[r2SCAN meta-GGA] δ-TiH₂ (remark: the magnetic order is undecided): maximum local magnetic moment = 0.14 μ_B, saturation magnetisation μ_0M_s = 0.12 T, abs((N_↑ − N_↓)/(N_↑ + N_↓)) at EF = 11 %, min(E_non-FM) − EFM = 2 meV per magnetic atom
[r2SCAN meta-GGA] CoSnO₃ in R3̄, rhombohedral: maximum local magnetic moment = 2.56 μ_B, saturation magnetisation μ_0M_s = 0.00 T, min(E_non-FM) − EFM = -6 meV per magnetic atom
[DFT (PBE)] GaCrSe₃ in Fddd, orthorhombic: maximum local magnetic moment = 2.73 μ_B, saturation magnetisation μ_0M_s = 0.00 T, min(E_non-FM) − EFM = -2 meV per magnetic atom
[r2SCAN meta-GGA] GdAg₃ in Pm3̄m, cubic: maximum local magnetic moment = 7.20 μ_B, saturation magnetisation μ_0M_s = 0.00 T, abs((N_↑ − N_↓)/(N_↑ + N_↓)) at EF = 0.0 %, min(E_non-FM) − EFM = -6 meV per magnetic atom
[r2SCAN meta-GGA] Mn₂Fe₂Si in P2₁2₁2₁, orthorhombic (remark: the magnetic order is undecided): maximum local magnetic moment = 3.46 μ_B, saturation magnetisation μ_0M_s = 2.18 T, abs((N_↑ − N_↓)/(N_↑ + N_↓)) at EF = 10 %, min(E_non-FM) − EFM = 3.1 meV per magnetic atom
[r2SCAN+U] LiMnWCl₆ in R3, rhombohedral (remark: the magnetic order is undecided): maximum local magnetic moment = 4.48 μ_B, saturation magnetisation μ_0M_s = 0.11 T, min(E_non-FM) − EFM = -6 meV per magnetic atom
[r2SCAN meta-GGA] LiCuFe₂S₄ in P1̄, triclinic: maximum local magnetic moment = 3.29 μ_B, saturation magnetisation μ_0M_s = 0.00 T, min(E_non-FM) − EFM = -405 meV per magnetic atom
[r2SCAN meta-GGA] Fe₃Pt in P6₃/mmc, hexagonal: maximum local magnetic moment = 3.11 μ_B, saturation magnetisation μ_0M_s = 2.08 T, abs((N_↑ − N_↓)/(N_↑ + N_↓)) at EF = 60 %, min(E_non-FM) − EFM = 92.5 meV per magnetic atom [measured: Fe3Pt (Cu3Au (L1_2) type, ordered, Pm-3m): saturation moment per atom = 2.2 μB (extrapolated to 0 K, magnetization); Fe3Pt (Pm-3m): ordered moment = 2.7 μB (for Fe)]